DFT results

[DFT-r2SCAN] Al2O3 in P63/mmc, at 8 GPa: volume = 8.7 Å³/atom; vs experimental value: Al2O3 (R-3c) at ambient pressure: volume 8.47 Å³/atom (diffraction)
[DFT-PBEsol] AgAl3Sb2Te2 in P-4m2 (remark: doubtful): static permittivity = 12.4
[DFT-r2SCAN] ErAl2 in P6/mmm: lowest optical phonon at the zone centre (negative if imaginary) = 165.9 cm⁻¹
[DFT-PBEsol] BiORbTe in R3m (remark: doubtful): hole mass (harmonic mean over directions) = 0.228 m_e
[MACE-MPA-0 (machine-learned potential)] La4OZn2 in I4/mmm: volume = 26.8 Å³/atom
[DD-r²SCANH] AsCa4ClSe2 in I4/mmm, on the lattice of Ca4AsS2Cl: computed band gap = 2.45 eV
[DFT-r2SCAN] Zr2Se in P63/mmc, +1.5% biaxial strain in the (11-20) plane, other dimensions held: lowest optical phonon at the zone centre (negative if imaginary) = 80.36 cm⁻¹
[Stillinger-Weber (force field)] Cd3SSe3TeZn2 in Cm: transverse speed of sound in a polycrystal = 2.343 km/s, elastic Debye temperature = 262.1 K
[rVV10] HfS2Se2Sn in P3m1, on the lattice of SnPtS2Se2 (remark: without LO-TO splitting): top optical phonon = 321 cm-1
[DFT-HSE06] rutile lead(IV) oxide, +1.5% uniaxial strain along [100]: computed smallest direct gap = 0.533 eV, energy relative to the unstrained cell = 0.659 meV/atom, uniaxial stress, positive in tension = 1.072 GPa
[DFT-r2SCAN] AgGeSb in P63mc, on the lattice of NaGeSb: density of states within about 0.2 eV of the Fermi level = 0.251 states/eV per atom
[r²SCAN+D3(BJ)] Al4GaN4P in P1 (remark: doubtful: it includes the strain energy of another functional's geometry): energy of formation = -1.16 eV/atom
[DFT-r2SCAN] O6Sb2SnSr in R3, +4.5% uniaxial strain along [0001] (remark: doubtful): computed smallest direct gap = 3.782 eV
[DFT (LDA)] SbScSe in P4/nmm, +1.5% uniaxial strain along [001]: density of states within about 0.2 eV of the Fermi level = 0.384 states/eV per atom, energy relative to the unstrained cell = 1.849 meV/atom, uniaxial stress, positive in tension = 1.721 GPa
[B1WC] 3R-molybdenum(IV) selenide, +1.5% uniaxial strain along [11-20]: computed band gap = 1.55 eV; vs experimental value: MoSe2 (3-layer polytype, R3m): optical gap 1.4 eV (nanostructure, 2 layers, 4 K, photoluminescence)
[vdW-DF-C09] Ni3Y2Zn in R-3m: energy of formation = -0.43 eV/atom
[DFT-r2SCAN] ordered TaGe0.25Sn0.75 in Cmmm (remark: without LO-TO splitting): top optical phonon = 214 cm-1
[DD-r²SCANH] Cl3InTl in R3, +1.5% biaxial strain in the (0001) plane: computed smallest direct gap = 4.072 eV
[DFT-PBEsol] AgLu2Pd in P4/mmm, on the lattice of Y2PdAg: lowest optical phonon at the zone centre (negative if imaginary) = 61.26 cm⁻¹
[DFT (LDA)] AsBrS in P-1, at 2 GPa: lowest optical phonon at the zone centre (negative if imaginary) = 80.24 cm⁻¹
[r²SCAN+D3(BJ)-ATM+SOC] BiSSb3Te5 in Pm (remark: doubtful: it includes the strain energy of another functional's geometry): energy of formation = -0.16 eV/atom
[DFT-r2SCAN] Co4Ga3Ge in P4/mmm, +1% uniaxial strain along [110]: lattice constant a = 2.872 Å, lattice constant c = 11.40 Å, density = 9.137 g/cm³, mean distance to the nearest neighbour = 2.454 Å, shortest distance from Ga to its first shell of neighbours = 2.457 Å, longest distance from Ga to its first shell of neighbours = 2.535 Å
[DFT (LDA)] antiperovskite CInLa3: density of states within about 0.4 eV of the Fermi level = 0.714 states/eV per atom
[DFT-r2SCAN] Be2CdS4Zn in Pm: lowest optical phonon at the zone centre (negative if imaginary) = 64.71 cm⁻¹, mean electronic relative permittivity = 5.293, long-wavelength refractive index (mean over directions) = 2.300
[DFT-PBEsol] BaPb4SrTe6 in C2/m, -1.2% uniaxial strain along [010]: volume = 35.2 Å³/atom
[DFT-r2SCAN] Sc3AlN4 in Pm-3m, -0.75% uniaxial strain along [001]: computed band gap = 0.77 eV
[DFT-PBEsol] Ag2Co3PtSc2 in Fmmm: net moment = 0.31 μB/atom
[MACE-MPA-0 (machine-learned potential)] Ti3TaO in Pm-3m: longitudinal speed of sound in a polycrystal = 5.096 km/s, transverse speed of sound in a polycrystal = 2.451 km/s, elastic Debye temperature = 336.8 K
[rev-vdW-DF2] AlB2N3 in Cm, -1% biaxial strain in the (001) plane: computed band gap = 2.70 eV
[DFT-HSE06] SnO2 (stannic oxide) in Pnma: computed band gap = 3.29 eV; vs experimental value: SnO2 (rutile, P42/mnm): band gap 3.8 eV (powder, UV-vis-NIR diffuse reflectance)
[DFT-r2SCAN] As3Ga2In2Sb in P3m1, +1% biaxial strain in the (0001) plane: computed band gap = 0.00 eV
[DFT-HSE06] Ru2Sb2Y in I4/mmm (remark: without LO-TO splitting): top optical phonon = 271 cm-1